## Ba4Ag3Ge20 (Pm-3n, no. 223)
rev-vdW-DF2 results
lattice constant a: 10.910 Å
measured: a = 10.84 Å (diffraction)

## half-Heusler TiNiSb
vdW-DF2 results
calculated band gap: 0.00 eV